orthorhombic Rh$_2$Sn (Pnma) | r2SCAN | electronic DOS in a window of about ±0.4 eV centered on the Fermi energy: 0.685 states/eV per atom
Zr2InN3 (Immm) | MACE-MPA-0 (machine-learned potential) | incompressibility: 199 GPa
AsSbSTe$_2$, neutral antisite S on the As sublattice in a sheet, under +1.5% of biaxial strain in its plane, 35-atom cell | PBEsol (remark: doubtful) | work function Φ: 5.59 eV
hexagonal WRh$_3$ (P6$_3$/mmc), (0001) slab, 6.6 Å film | PBEsol | work function Φ: 5.17 eV
RhCo (P-6m2), (11-20) surface, 8.0 Å film | r2SCAN+rVV10 (remark: doubtful: it includes the strain energy of another functional's geometry) | surface energy γ: 2.64 J m⁻²
monoclinic Sb$_4$S$_4$BrI$_3$ (Pm), neutral S vacancy (site 3 of 4), 24-atom cell | PBE0 | calculated largest eigenvalue gap in the neighborhood of the Fermi level: 2.700 eV | calculated HOMO-LUMO gap: 2.700 eV
C49 hafnium disilicide (Cmcm) | PW91 | electronic DOS in a window of about ±0.2 eV centered on the Fermi energy: 0.238 states/eV per atom
Sn4SiCGe4 (Imm2) | PBEsol (remark: doubtful: the cell and its end members may not have kept one structure) | enthalpy of mixing ΔH$_{mix}$ from the Imm2 end members Si$_5$CGe$_4$ and Sn$_5$CGe$_4$: 69.81 meV/atom
monoclinic ZrTiTe$_4$ (C2/m) | LDA | V/N: 27.0 A^3/atom
monoclinic WMoVS$_6$ (Cm), freestanding sheet, 2 layers | vdW-DF-cx | cleavage energy E$_{cl}$: 0.53 J m⁻²
monoclinic BaSrF$_2$I$_2$ (P2$_1$/m), (010) slab, 4.6 Å film | HSE06@PBE | electron affinity (EA): 1.61 eV
monoclinic Y$_3$Sc$_2$InN$_6$ (Pm), neutral Sc vacancy (site 1 of 2), 24-atom cell | PBEsol | average outward displacement of the defect's nearest neighbors: 0.170 Å | displacement d$_{max}$ of the most displaced host atom: 0.191 Å
alpha-tungsten trioxide (P4/ncc), Ta incorporated on the W sublattice, 1 in 8 | PBEsol (remark: doubtful) | energy of substitution: -0.50 eV
monoclinic In$_5$AlGa$_2$P$_3$Sb$_5$ (Pm) | r2SCAN | average distance from Ga to its 4 nearest neighbors: 2.606 Å | average distance from Al to its 4 nearest neighbors: 2.561 Å
monoclinic HfSSe (P2$_1$/m), freestanding sheet, 3 layers | r2SCAN+D3(BJ) (remark: doubtful) | electron effective mass: 0.43 mₑ
tetragonal CsKH$_2$F$_4$ (I422), Ba incorporated on the K sublattice, 1 in 4 | PBEsol | energy of substitution: 0.64 eV
orthorhombic MoSiO$_4$ (Cmmm), (100) slab, 12.7 Å film | PBEsol | electronic DOS in a window of about ±0.2 eV centered on the Fermi energy: 0.179 states/eV per atom
chalcopyrite AgInSe2 (I-42d), (110) surface, 10.7 Å film | r2SCAN+D3(BJ)-ATM | electron affinity (EA): 4.54 eV
orthorhombic Ga$_3$AlN$_2$P$_2$ (Cmm2) | PET-OMat-S (machine-learned potential) | E$_f$: -0.38 eV/atom
monoclinic Sb$_7$AsS$_{12}$ (Pm) | PBE+D3(BJ) | enthalpy of mixing ΔH$_{mix}$ from the Pnma end members Sb$_2$S$_3$ and As$_2$S$_3$: 5.268 meV/atom
orthorhombic InGaAs$_2$ (Pmc2$_1$) | r2SCAN (remark: doubtful: it includes the strain energy of another functional's geometry) | E$_f$: -0.40 eV/atom
BiSbTe$_3$, freestanding sheet | PBEsol | VBM depth below vacuum: 5.15 eV
hexagonal MoRu (P-6m2), (11-20) slab, 5.5 Å film | PBEsol | surface energy γ: 3.03 J m⁻²
orthorhombic Y$_3$ScIn$_2$N$_6$ (Pmmm) | r2SCAN | lattice constant a: 3.381 Å | lattice parameter b: 4.758 Å | c: 10.12 Å
rutile MgF2 (P42/mnm), (100) surface, 6.9 Å film | PBEsol | electron affinity (EA): 3.03 eV
trigonal Cd$_3$ZnSe$_2$Te$_2$ (P3m1) | r2SCAN (remark: doubtful: it includes the strain energy of another functional's geometry) | E$_f$: -0.62 eV/atom
B2 WMo | PBE | electronic DOS in a window of about ±0.2 eV centered on the Fermi energy: 0.520 states/eV per atom | average band velocity magnitude at E$_F$: 6.228 10⁵ m/s
hexagonal lanthanum oxide, (0001) slab, 6.0 Å film | PBE | electron affinity (EA): 1.82 eV; vs lab value: La2O3 (P-3m1): electron affinity 1.9 eV
tetragonal GaAl$_2$As$_3$ (I-4m2), (100) slab, 8.0 Å film | LDA | electron affinity (EA): 4.24 eV
rock-salt lead selenide, Cl incorporated on the Se sublattice, 1 in 16 | PBEsol | lattice constant a: 6.109 Å | average bond length at the dopant site (6 nearest neighbors): 3.135 Å | relative change in mean atomic volume: 0.226 %
ilmenite nickel titanate | rigid-ion Morse (force field) (remark: not the ground state) | V/N: 10.4 A^3/atom; vs lab value: volume 10.11 Å³/atom (diffraction)
orthorhombic Cd$_4$STe$_2$Se (Pmm2), Ag incorporated on the Cd sublattice (next to 2 Se and 2 Te), 25% Ag | LDA | lattice constant a: 4.294 Å | lattice parameter b: 8.091 Å | c: 6.469 Å | average bond length at the dopant site (4 nearest neighbors): 2.614 Å | relative change in mean atomic volume: -3.850 %